Calculated properties

compound; space group; case; theory; volume per atom [Å³ per atom]; expt.
orthorhombic BaSrTa₂O₇; Immm, #71; -; r2SCAN; 14.4; volume = 14.35 Å³/atom (diffraction)
monoclinic KBiO₂; C2/c, #15; -; HSE06; 19.7; volume = 18.92 Å³/atom (diffraction)
cubic Ce₃AlC; Pm3̄m, #221; -; r2SCAN; 24.8; -
rhombohedral NaMg₄P₃; R3̄m, #166; -; r2SCAN; 21.3; -
orthorhombic AgInTeS; I2₁2₁2₁, #24; -; HSE06; 29.2; -
cubic Ni₂₀Ga₃B₆; Fm3̄m, #225; -; r2SCAN; 9.7; -
triclinic Y₁₆Si₁₂S; P1, #1; no spin; r2SCAN; 24.2; -
orthorhombic Mg₂InSbN₄; Pmn2₁, #31; -; r2SCAN+rVV10; 13.8; -
tetragonal Ga₄GeSb₂Te; I4̄, #82; -; r2SCAN; 27.7; -
monoclinic BiInO₄; P2₁/c, #14; -; HSE06+D3; 13.0; -
tetragonal CoNiSi₄; P4/mmm, #123; -; PBEsol; 12.6; -
tetragonal Sr₂Ca₂P₂O; I4/mmm, #139; -; r2SCAN+rVV10; 23.2; -
orthorhombic Y₂TlTe; Cmcm, #63; -; r2SCAN+rVV10; 28.4; -
B3 MgTe; -; -; r2SCAN; 33.8; MgTe (P63mc): volume = 32.42 Å³/atom (diffraction)
monoclinic ZrNb₂Te₆; C2/m, #12; -; r2SCAN+D4; 28.5; -
monoclinic Ge₅As₂Te₈; C2, #5; -; r2SCAN+rVV10; 27.3; -
tetragonal LiScCr₂O₈; I4̄m2, #119; -; r2SCAN+U; 11.5; -
hexagonal Mg₉Ge₅; P6₃/m, #176; -; r2SCAN; 19.9; -
rhombohedral BiScO₃; R3c, #161; -; r2SCAN+rVV10; 13.5; BiScO3 (C2): volume = 13.73 Å³/atom (diffraction)
orthorhombic CaNb₂O₄; Pbcm, #57; -; HSE06; 12.4; volume = 12.55 Å³/atom (diffraction)
tetragonal Zr₃SiO₈; I4̄2m, #121; -; HSE06; 10.6; -
monoclinic K₂ZnBr₃Cl; P2₁/m, #11; -; r2SCAN+rVV10; 30.8; -
orthorhombic HfZr₂N₄; Pnma, #62; -; r2SCANh; 11.9; -
trigonal MgAl₃₆N₃₆; P3m1, #156; no spin; r2SCAN; 10.5; -